Au2TiAl in Fm-3m, #225, constrained to the Zr2TiAl lattice by DFT (r2SCAN) (remark: without LO-TO splitting) → highest optical phonon frequency at Γ 95 cm^-1
ZnN6 in P21/c, +0.75% uniaxial strain along [010] by r2SCAN+D3(BJ) (remark: without LO-TO splitting) → highest optical phonon frequency at Γ 2281 cm^-1
Fe3PbGe2 in P-6m2, #187, constrained to the Fe3Sn2Pb lattice by DFT (r2SCAN) (remark: without LO-TO splitting) → highest optical phonon frequency at Γ 193 cm^-1
Ti2GaN in R-3m, #166 by PET-OMat-S (machine-learned potential) (remark: without LO-TO splitting) → highest optical phonon frequency at Γ 599 cm^-1
K3AlP2 in Ibam, +2.4% biaxial strain in the (001) plane, other dimensions held by DFT (r2SCAN) (remark: without LO-TO splitting) → highest optical phonon frequency at Γ 361 cm^-1
WPd3 in I4/mmm, #139, uniaxially strained by +2% along [110] by EAM (force field) (remark: without LO-TO splitting) → highest optical phonon frequency at Γ 195 cm^-1
Al4PAs2Sb in I-4, #82 by PET-OMAD-S (machine-learned potential) (remark: without LO-TO splitting) → highest optical phonon frequency at Γ 387 cm^-1
Cd3MgS2Te2 in P3m1, #156, pressurized to 6 GPa by hybrid DFT (HSE06) (remark: without LO-TO splitting) → highest optical phonon frequency at Γ 412 cm^-1
IrAg2Co3 in P2/m by DFT (PBEsol) (remark: without LO-TO splitting) → highest optical phonon frequency at Γ 255 cm^-1
HgMoO4 in C2/c, +2.4% biaxial strain in the (100) plane, other dimensions held by DFT (r2SCAN) (remark: without LO-TO splitting) → highest optical phonon frequency at Γ 935 cm^-1
HgTe in F-43m, -2.4% biaxial strain in the (001) plane by DFT (r2SCAN) (remark: without LO-TO splitting) → highest optical phonon frequency at Γ 109 cm^-1; vs measured: HgTe (zinc blende, F-43m): highest zone-centre phonon 116 cm⁻¹ (film, 1.5 K, resonant Raman scattering)
CuCd2GaSe4 in I-4, -3.6% biaxial strain in the (110) plane, other dimensions held by DFT (r2SCAN) (remark: without LO-TO splitting) → highest optical phonon frequency at Γ 269 cm^-1
Sc3Cu2Zn in P4/mmm, #123 by DFT (LDA) (remark: without LO-TO splitting) → highest optical phonon frequency at Γ 242 cm^-1
MgInAlO4 in R3m, #160 by DFT (PBEsol) (remark: without LO-TO splitting) → highest optical phonon frequency at Γ 704 cm^-1
SrLaAuSTe2 in Cmcm, #63 by PET-OMat-S (machine-learned potential) (remark: without LO-TO splitting) → highest optical phonon frequency at Γ 227 cm^-1
MgSnBi2 in I-42d, #122 by PET-OMAD-S (machine-learned potential) (remark: without LO-TO splitting) → highest optical phonon frequency at Γ 232 cm^-1